First-principles data

1. chalcopyrite CuGaTe2 (space group I-42d), -1.5% uniaxial strain along [001]: DFT-PBE volume per atom 28.1 Å3/atom
2. NiAgCu2 (space group No. 119), ε_[110] = +1.2%, uniaxial: DFT (LDA) volume per atom 12.0 Å3/atom
3. Nb4N5 (space group No. 87): PET-OMAD-S (machine-learned potential) volume per atom 11.1 Å3/atom; vs experimental value: volume 11.28 Å³/atom (diffraction)
4. ordered Zr0.25Ti0.75O2 (space group No. 156): MACE-MPA-0 (machine-learned potential) volume per atom 26.5 Å3/atom
5. Ge2HfTiO6 (space group No. 38): DFT (r2SCAN) volume per atom 13.0 Å3/atom
6. K5CuSe3 (space group No. 189): PBE+D3 volume per atom 34.9 Å3/atom
7. wurtzite indium antimonide (space group No. 186): SevenNet-0 (machine-learned potential) volume per atom 36.6 Å3/atom; vs experimental value: InSb (F-43m): volume 33.85 Å³/atom (diffraction)
8. CuGaO2 (copper gallium oxide) (space group No. 156): DFT-PBEsol volume per atom 11.9 Å3/atom; vs experimental value: CuGaO2 (R-3m): volume 11.32 Å³/atom (diffraction)
9. InB2P3 (space group No. 146), +2% equibiaxial strain in (11-20): DFT-PBE volume per atom 16.7 Å3/atom
10. SrCr2As2 (space group No. 139): PET-OMat-S (machine-learned potential) (remark: doubtful: it relaxed to a cell whose proportions differ from the given one's by over 8%) volume per atom 20.4 Å3/atom
11. MgZn2Te3 (space group No. 44): DFT (LDA) volume per atom 28.8 Å3/atom
12. Sn4ZrSe9Te (space group No. 156): PBE+D3(BJ) volume per atom 25.7 Å3/atom
13. As (space group Cmce): DFT (LDA) volume per atom 21.0 Å3/atom; vs experimental value: volume 22.13 Å³/atom (diffraction)
14. rhombohedral perovskite lanthanum gallate, initialized in the R-3c phase: DFT-PBE volume per atom 12.1 Å3/atom; vs experimental value: volume 11.91 Å³/atom (diffraction)
15. WMo2ReSe8 (space group No. 187): GFN1-xTB (tight binding) (remark: doubtful: it relaxed to a cell whose proportions differ from the given one's by over 8%) volume per atom 19.5 Å3/atom
16. ordered Sn0.5Ge0.5P (space group No. 160): optB86b-vdW volume per atom 27.2 Å3/atom